Calculated properties

Calculations on rhombohedral Al$_{4}$C$_{3}$ (+1.6% equibiaxial strain in (0001), other strain components zero) with PBE+D3 yield a calculated smallest direct gap of 2.056 eV. Calculations on ordered Hf$_{0.25}$Zr$_{0.25}$Ti$_{0.5}$S$_{2}$ (Amm2) with HSE03 yield a calculated smallest direct gap of 0.890 eV. Calculations on ordered W$_{0.5}$Mo$_{0.5}$Se$_{0.5}$Te$_{1.5}$ (P3m1) (-2.4% equibiaxial strain in (0001), other strain components zero) with DFT-HSE06 yield a calculated smallest direct gap of 1.385 eV. With PBE0, we obtain for LuNiP (F-43m) a calculated smallest direct gap of 2.227 eV. Calculations on ordered Al$_{0.5}$Ga$_{0.5}$N (P3m1) (external pressure of 3 GPa) with GW (G₀W₀@PBEsol) yield a calculated smallest direct gap of 4.182 eV. Calculations on Si$_{3}$N$_{4}$ (I-43d) (in the unit cell of Ge$_{3}$N$_{4}$) with DFT-PBE yield a calculated smallest direct gap of 2.579 eV. Measurements on unstrained Si3N4 (Fd-3m) find a band gap of 4.85 eV (powder, soft X-ray emission and absorption). Calculations on CrO$_{3}$ (Ama2) (-1.5% uniaxial deformation along [001]) with DFT-HSE06 (remark: doubtful: the step to a band edge, which was taken from another method's bands, may not hold here) yield a calculated smallest direct gap of 3.323 eV. In experiments on unstrained CrO3 (Ama2), the optical gap is 2.0 eV (crystalline). Calculations on MgI$_{2}$ (P6$_{3}$/mmc) with HSE06@PBE yield a calculated smallest direct gap of 2.588 eV. Calculations on HfGeO$_{4}$ (Cmmm) with PW91 yield a calculated smallest direct gap of 1.626 eV. With DFT-r2SCAN, we obtain for rock salt ScN a calculated smallest direct gap of 1.352 eV. As measured, ScN (Fm-3m) has a smallest direct gap of 2.1 eV (rock-salt). Calculations on rock salt YN with GW (G₀W₀@LDA) yield a calculated smallest direct gap of 1.265 eV. When it is measured, the smallest direct gap is 1.45 eV (powder, optical absorption edge). With DFT-HSE06, we obtain for kesterite-type Cu$_{2}$ZnGeTe$_{4}$ (+1.6% equibiaxial strain in (001)) a calculated smallest direct gap of 0.583 eV. With GW (G₀W₀@PBE), we obtain for half-Heusler ScPtSb a calculated smallest direct gap of 0.731 eV. With PBEsol+D3(BJ), we obtain for w-BN (+3% [0001] uniaxial strain, lateral dimensions fixed) a calculated smallest direct gap of 7.471 eV. In the lab, BN (hexagonal (layered), P63/mmc) shows a smallest direct gap of 6.42 eV (film, 300 K, photocurrent excitation spectroscopy). Calculations on MgAl$_{2}$ZrO$_{6}$ (R32) with DFT-PBE yield a calculated smallest direct gap of 3.736 eV. Calculations on ordered SnZr$_{0.5}$Ti$_{0.5}$O$_{3}$ (R3m) with DFT-PBEsol yield a calculated smallest direct gap of 2.230 eV. With DFT (LDA), we obtain for LaYAl2O6 (R32) a calculated smallest direct gap of 4.536 eV. Calculations on InS (I4/mcm) with DFT-PBE yield a calculated smallest direct gap of 0.198 eV. In experiments on InS (orthorhombic, Pnnm), the smallest direct gap is 2.58 eV (single crystal, 10 K, optical absorption). With HSE06@PBE, we obtain for MgCdZn$_{4}$O$_{6}$ (Cm) (sheared by +5.4% between the [001] and [010] axes) a calculated smallest direct gap of 2.470 eV. Calculations on Al4SbPAs2 (Pm) (-2% biaxial strain in the (001) plane) with HSE06@PBE yield a calculated smallest direct gap of 1.112 eV. Calculations on ordered Ba$_{0.5}$Sr$_{0.5}$HfO$_{3}$ (P4/mmm) (+1% equibiaxial strain in (001)) with DFT-PBEsol yield a calculated smallest direct gap of 3.853 eV. With DFT (LDA), we obtain for InGaAlSb$_{3}$ (Cm) (initial space group Cm, form 1) a calculated smallest direct gap of 0.195 eV. Calculations on W$_{2}$MoSi$_{6}$ (C222) with DFT-HSE06 yield a calculated smallest direct gap of 1.022 eV. Calculations on MgCdZnS$_{3}$ (P3m1) with r²SCAN+D3(BJ) yield a calculated smallest direct gap of 2.101 eV. With DFT-PBE, we obtain for KInSe$_{2}$ (I-42d) (-1% equibiaxial strain in (001)) a calculated smallest direct gap of 1.468 eV. As measured, KInSe2 (C2/c) has a band gap of 2.71 eV (film, UV/visible spectroscopy). With DFT-r2SCAN, we obtain for LaTaO$_{4}$ (Cmmm) a calculated smallest direct gap of 3.241 eV. Calculations on Sc$_{2}$InN$_{3}$ (Immm) (+1.2% equibiaxial strain in (001)) with DFT (LDA) yield a calculated smallest direct gap of 1.638 eV. With DFT (LDA), we obtain for antiperovskite Sr3NSb (Pm-3m) (remark: doubtful: the gap is so narrow that the bands may be crossed or inverted) a calculated smallest direct gap of 0.054 eV. In the lab, it shows a band gap of 1.15 eV (powder, diffuse reflectance). Calculations on InAlPAs (P3m1) (+4.5% uniaxial strain along [11-20]) with HSE06@PBE yield a calculated smallest direct gap of 1.077 eV. With GW (G₀W₀@PBE), we obtain for tetragonal PbTiO$_{3}$ a calculated smallest direct gap of 3.901 eV. With DFT-PBE, we obtain for Ta$_{2}$S$_{5}$ (Pmmn) a calculated smallest direct gap of 1.099 eV. With HSE06@PBE, we obtain for a sheet of Si2AsP (+1% biaxial strain in its plane) a calculated smallest direct gap of 2.505 eV.